Co3Cu5 in P4/mmm / DFT-HSE06 / net magnetic moment: 0.8 μB/atom
trigonal CFe6N2 in P-31m, external pressure of 10 GPa / rSCAN / calculated band gap: 0.0 eV
tetragonal Fe4Ti5W in P4/mmm, external pressure of 4 GPa / optB86b-vdW / density of states within about 0.2 eV of the Fermi level: 0.477 states/eV per atom
TiZr6Bi in P3 / r2SCAN+D3(BJ)-ATM / formation energy: -0.1 eV/atom
rhombohedral Pd3Rh2 in R-3m, external pressure of 4 GPa / DFT-r2SCAN / lattice constant a: 2.724 Å / lattice constant c: 33.21 Å / density: 12.25 g/cm³ / mean distance to the nearest neighbour: 2.680 Å
tetragonal CdPb2SnTe4 in I4/mmm / DFT-r2SCAN / formation energy: -0.4 eV/atom
DyMnSb2 in P4/nmm / DFT-HSE06 / density of states within about 0.2 eV of the Fermi level: 0.344 states/eV per atom / spin polarisation near the Fermi level: 11.51 % / largest spin moment on one atom: 5.135 μB
YMn2Sn2 in I4/mmm / r2SCAN+SOC (remark: not the ground state) / net magnetic moment: 1.6 μB/atom
SbBSe in R-3m, +1.5% biaxial strain in the (0001) plane / rVV10 / volume: 20 Å³/atom
tetragonal MgO4Sn3 in I4mm, shear strain of +3.6% between the [110] and [001] directions / rev-vdW-DF2 / mean electron effective mass: 0.50 m_e
cubic CoFeGeTi in F-43m, using the CrFeCoGe cell parameters / MACE-MPA-0 (machine-learned potential) / shear modulus (Hill average): 101.5 GPa / Young's modulus (Hill average): 270.6 GPa / elastic constant C11: 365.9 GPa / elastic constant C12: 223.1 GPa / elastic constant C44: 128.4 GPa / Poisson's ratio (Hill average): 0.333
tetragonal AlAu4Ca5 in P4/mmm / DFT-r2SCAN / volume: 24 Å³/atom
hexagonal Bi2P2ScTi3 in P-6m2, P3m1-type order, 28% pairs of dissimilar atoms / DFT-r2SCAN / density: 7.061 g/cm³ / mean distance to the nearest neighbour: 2.592 Å
monoclinic As5Ga in Cc, external pressure of 8 GPa / DFT (LDA) / density of states within about 0.4 eV of the Fermi level: 0.343 states/eV per atom
WSi7C8 in P3m1 / PET-OMat-S (machine-learned potential) / lowest optical phonon at the zone centre (negative if imaginary): 59.31 cm⁻¹
monoclinic MoSe2 in C2/m / r2SCAN+rVV10 / formation energy: -0.6 eV/atom; vs lab value: MoSe2 (P63/mmc): formation enthalpy -234.2 kJ/mol, or -0.8091 eV/atom (powder, 298.15 K, fluorine-combustion calorimetry)
Pd3Cu3Sn2 in Pmmm / DFT-r2SCAN / elastic Debye temperature: 255.7 K
BaMg2P2O8 in P-3, -3% biaxial strain in the (0001) plane, other dimensions held / HSE03 / calculated band gap: 6.6 eV
YPt2Ge2 in P4/nmm, at 12 GPa / DFT-PBEsol / lattice constant a: 3.950 Å / lattice constant c: 10.75 Å / density: 12.37 g/cm³ / mean distance to the nearest neighbour: 2.532 Å / shortest distance from Y to its first shell of neighbours: 2.985 Å / longest distance from Y to its first shell of neighbours: 3.427 Å
rhombohedral TeZn in R3m / DFT-r2SCAN / volume: 29 Å³/atom; vs lab value: TeZn (F-43m): volume 28.22 Å³/atom (diffraction)
tetragonal Ag5Al2 in I4/mmm / PET-OMat-S (machine-learned potential) / lowest optical phonon at the zone centre (negative if imaginary): 56.36 cm⁻¹
GaAl6BN8 in P3m1 / DFT (LDA) / calculated smallest direct gap: 3.638 eV
orthorhombic ordered Sn0.2Ge0.8Se in Immm, +1% [001] uniaxial strain / DFT-HSE06 / calculated band gap: 0.0 eV
orthorhombic As2BaCaHg in Cmc21 / PET-MAD-S 1.6 (machine-learned potential) / lowest optical phonon at the zone centre (negative if imaginary): 46.23 cm⁻¹
PtCu3 in Pm-3m, -1.5% uniaxial strain along [110] / rVV10 / volume: 13 Å³/atom
trigonal Ga7Nb10 in P-31m / PET-MAD-S 1.6 (machine-learned potential) (remark: without LO-TO splitting) / highest zone-center phonon frequency: 288 cm-1
monoclinic As2Gd6P3Te in C2/m / DFT-r2SCAN / net magnetic moment: 3.5 μB/atom
monoclinic BGeSi2 in C2/m / LAK (remark: doubtful: a label or description may not fit the structure that was computed) / density of states within about 0.2 eV of the Fermi level: 0.407 states/eV per atom
Fe3Co3Pt2 in Fmmm, -2.25% biaxial strain in the (010) plane, other dimensions held / DFT-PBEsol / mean distance to the nearest neighbour: 2.513 Å / shortest distance from Fe to its first shell of neighbours: 2.513 Å / longest distance from Fe to its first shell of neighbours: 2.549 Å
orthorhombic ordered RbKPbSn0.5Si0.5 in Amm2 / DFT-PBEsol / volume: 40 Å³/atom
Al5As2Sb3 in R-3m, -2% uniaxial strain along [0001] / PET-OMat-S (machine-learned potential) / volume: 21 Å³/atom
trigonal N3Sc2 in P-3m1 / DFT (LDA) (remark: doubtful: it relaxed to a cell whose proportions differ from the given one's by over 8%) / volume: 11 Å³/atom